Benchmark for BaCo3V2O8(OH)2 (R-3m)

Volume. Measurements give 11.82 Å³/atom (298 K, diffraction). Calculations give 11.82 Å³/atom with r²SCAN+U.